Simulation summary

As measured, Al2O3 (R-3c) has a volume of 8.50 Å³/atom (diffraction). According to DFT-HSE06, bixbyite Al2O3 (Ia-3) has a volume of 8.7 Å³/atom.
At the DFT-PBEsol level, Pr2IrCu (P21/m) shows a volume of 23.3 Å³/atom.
According to DFT-HSE06, tetragonal Li2CaZrF8 (I-4, tetragonal) has a volume of 11.5 Å³/atom.
At the DFT-r2SCAN level, hexagonal Ta2NiAl3 (P6_3/mmc, hexagonal) shows a volume of 14.6 Å³/atom.
In experiments on Cu2Nb8O21 (C2/m), the volume is 10.94 Å³/atom (223 K, diffraction). At the DFT-r2SCAN level, monoclinic Cu2Nb8O21 (C2/m, monoclinic) shows a volume of 11.0 Å³/atom.
At the DFT-r2SCAN level, orthorhombic NiPtP4 (Pna2_1, orthorhombic) shows a volume of 14.6 Å³/atom.
According to r2SCAN+U, monoclinic Sr8Co15MoO32 (Pm, monoclinic) has a volume of 12.9 Å³/atom.
According to r2SCAN+U, triclinic Cu2Ni4(TeO6)(TeO3)2 (P-1, triclinic) has a volume of 12.5 Å³/atom.
According to r2SCAN+rVV10, C40 NbGe2 has a volume of 16.0 Å³/atom.
According to r2SCAN+rVV10, monoclinic Cd5Al4S11 (C2, monoclinic) has a volume of 23.0 Å³/atom.
At the DFT-r2SCAN level, tetragonal KIr2P2F (I4/mmm, tetragonal) shows a volume of 23.1 Å³/atom.
In experiments on Lu6Ge4O17 (P2/c), the volume is 13.47 Å³/atom (diffraction). At the DFT-HSE06 level, Lu6Ge4O17 (P2/c) shows a volume of 13.7 Å³/atom.